formula & space group & case & method & result & observed \\
\hline
silicon oxide phosphate & R$\bar{3}$ & - & r²SCAN & calculated direct band gap 6.69 eV & - \\
ClH$_4$I$_3$P$_2$ & P1 & - & r2SCAN+D4 & formation enthalpy -0.2 eV/atom & - \\
AgP2 & P21/c & - & r2SCANh & calculated direct band gap 1.37 eV; calculated density 4.97 g/cm³; ΔE vs. competing phases -5 meV per atom & density 5.01 g/cm³ \\
B$_2$Ba$_2$IrPt$_2$ & C2/m & - & r²SCAN & magnetic moment 0.0 μB per atom & - \\
FeIrRu & Amm2 & - & r²SCAN & calculated density 14.53 g/cm³; energy of cohesion 6.05 eV/atom; N(E$_F$) 0.644 per eV per atom & - \\
Cs3PaO4 & P4/mmm & - & HSE & calculated direct band gap 1.26 eV & - \\
Mn$_3$Ni$_2$O$_6$ & C2 & - & r2SCAN+U & calculated density 5.40 g/cm³; ΔE vs. competing phases 53 meV per atom & - \\
CIN & R3m & - & rev-vdW-DF2 & magnetic moment 0.0 μB per atom & - \\
CoFe$_2$Se$_4$ & I$\bar{4}$ & - & r2SCAN+rVV10 & formation enthalpy -0.3 eV/atom & - \\
BeGaPa & P6$_3$/mmc & - & r²SCAN & volume per atom 18 Å³ per atom & - \\
LiBF4 & C2221 & - & r²SCAN & formation enthalpy -3.2 eV/atom & LiBF4 (P3121): formation enthalpy -1838.4 kJ/mol, or -3.1756 eV/atom (298 K) \\
manganese selenogallate & I$\bar{4}$ & transition: Néel & r2SCAN fit to orders & Curie-Weiss temperature from energy mapping -40 K & Curie-Weiss temperature -23 K (give or take 2, by magnetic susceptibility, on a powder) \\
Au$_3$KS$_2$ & R$\bar{3}$m & - & HSEsol & calculated direct band gap 3.71 eV; calculated density 6.48 g/cm³ & - \\
BrFYb & P4/nmm & - & r²SCAN & magnetic moment 0.0 μB per atom & - \\
CaN$_2$Ti & P4/nmm & - & r²SCAN & calculated density 3.58 g/cm³; energy of cohesion 5.73 eV/atom & - \\
AlGa$_3$O$_6$ & Cm & - & HSE & calculated electronic band gap 4.6 eV & Al0.5Ga1.5O3 (alloy, monoclinic beta, C2/m): band gap 5.15 eV (film, XPS energy loss onset) \\